Compound, Space group, Theory, Result, expt.
Rb₂PbCrBr₆, P1̄, r²SCAN+rVV10, largest atomic moment 3.52 μB; magnetisation 0.00 T; lead of parallel spins over the best other order -3 meV per magnetic atom, -
BaCaCl4, P21/c, r²SCAN+rVV10, density 3.42 g/cm³; energy above competing phases 37 meV/atom; cohesive energy 4.50 eV/atom, -
K2OsSbO6, Imma, r2SCAN, energy of formation -1.58 eV/atom, -
TlRh₂SbO₆, P6₃/m, r²SCAN+rVV10, energy of formation -1.16 eV/atom, -
KCaBi, Pnma, r²SCAN with spin-orbit coupling, band gap with spin-orbit coupling in r2SCAN 1.15 eV, -
CsLiMoO₄ (lithium cesium molybdate), Cc, r²SCANh, theoretical band gap 5.91 eV, "CsLiMoO4 (F-43m): optical gap = 4.2 eV (single crystal, optical absorption edge)"
Sr₃Sc₂O₅Br₂, I4/mmm, r²SCAN+rVV10, volume 17.4 Å³/atom, -
Ra2ScNbO6, R-3m, HSE06, theoretical least direct gap 4.09 eV, -
Ba2Ca2As2O, I4/mmm, r2SCAN, volume 27.0 Å³/atom, -
WF₃ (tungsten trifluoride), Fd3̄m, r²SCAN+U+rVV10, largest atomic moment 1.51 μB; magnetisation 0.00 T; lead of parallel spins over the best other order -17 meV per magnetic atom, -
K₂FeO₃, Cmcm, r²SCAN+U, density 2.81 g/cm³; energy above competing phases 63 meV/atom, -
POBr₃ (phosphoryl bromide), Pnma, r²SCAN+D4, volume 28.1 Å³/atom, volume = 29.13 Å³/atom (diffraction)
Ba3ScSe4Cl, I4/mcm, PBE, energy of formation -2.04 eV/atom, -
KCu3O2, R-3m, r2SCAN, volume 16.4 Å³/atom, -
KB₃O₅ (potassium triborate), P2₁/c, r²SCAN+rVV10, shear modulus 34.5 GPa; Young's modulus 81.7 GPa, -
Li₂Ca₆Fe₂N₅, C2/m, r2SCAN, volume 17.1 Å³/atom, -
Li₆Co₃I₁₄, P1̄, r2SCAN, density 4.65 g/cm³; cohesive energy 2.57 eV/atom, -
W₃Te₂S₁₅, P1, r²SCAN+rVV10, net moment 0.00 μB/atom, -
PbPdF₆, R3̄m, HSE06, energy of formation -1.78 eV/atom, -
LiFe3O5, P21, r²SCAN+U, energy of formation -1.71 eV/atom, -
SrSm₂BeO₅, Pna2₁, HSE06, density 7.20 g/cm³; energy above competing phases 15 meV/atom, -
KPdCrF6, R3, r²SCAN+U, largest atomic moment 2.47 μB; magnetisation 0.43 T; lead of parallel spins over the best other order 17 meV per magnetic atom, -
NaAuS, P4₂/ncm, r²SCAN+rVV10, density 6.19 g/cm³; energy above competing phases 30 meV/atom; cohesive energy 3.39 eV/atom, -
GaCrV₂O₆, R3, r²SCAN+U, density 5.33 g/cm³, -